We ran TM on VPSe (space group Immm, no. 71) and found that its net moment is 0.20 μB per atom. When ZrFeBC (space group P4/nmm, no. 129) is calculated with DFT-PBEsol (remark: not the ground state), the net moment is 0.31 μB per atom. We ran DFT (LDA) on Co7Ni2 (space group P-31m) and found that its net moment is 1.36 μB per atom. We ran DFT-PBEsol on Fe14CoCd (space group Cmmm) and found that its net moment is 2.10 μB per atom. When Ba3FeSn2O9 (space group P-3m1, no. 164) is calculated with MS1, the net moment is 0.27 μB per atom. When FeCo4Pt6Mn (space group Pmm2) is calculated with DFT-HSE06 (remark: doubtful: it relaxed to a cell whose proportions differ from the given one's by over 8%), the net moment is 1.60 μB per atom. When LaFeO3 (orthorhombic perovskite, Pnma) is measured, the saturation moment per atom is 0.0088 μB (single crystal, in a saturating field, weak ferromagnetic moment of canted antiferromagnet). We ran WC on LaFeO3 (lanthanum iron oxide) (space group R-3c, no. 167) (spins up-down-up-down) and found that its net moment is 0.00 μB per atom. When CaCu3O4 (space group Cmmm, no. 65) (-1.5% uniaxial strain along [010], other dimensions held) is calculated with DFT-HSE06 (remark: doubtful), the net moment is 0.12 μB per atom. As measured, MnCoGe (P63/mmc) has a saturation moment per atom of 0.9 μB (Ni2In type). When MnCoGe (space group P63/mmc) is calculated with WC, the net moment is 0.93 μB per atom. When ScCu2O4 (space group I41/a) is calculated with DFT-HSE06, the net moment is 0.14 μB per atom. We ran optB88-vdW on Co2NiAgAl4 (space group Pmm2, no. 25) and found that its net moment is 0.00 μB per atom. We ran DFT-r2SCAN on NiAg (space group Pmma, no. 51) (spins ferromagnetic) and found that its net moment is 0.24 μB per atom. When LiEu2Ga7 (space group P-4m2, no. 115) is calculated with PBE+U, the net moment is 0.00 μB per atom. When GdCoPb5 (space group P4/mmm, no. 123) (+2% biaxial strain in the (001) plane) is calculated with DFT-PBEsol, the net moment is 1.11 μB per atom. When unstrained MnGaGe (Cu2Sb type, P4/nmm) is measured, the saturation moment per atom is 0.553 μB. We ran optB88-vdW on MnGaGe (space group P4/nmm, no. 129) (+2% biaxial strain in the (001) plane) and found that its net moment is 0.54 μB per atom. In experiments on unstrained Fe3Ge (Fm-3m), the saturation moment per atom is 1.323 μB (saturation magnetisation). We ran DFT-PBEsol on Fe3Ge (space group Fm-3m) (-1% biaxial strain in the (110) plane) and found that its net moment is 1.27 μB per atom.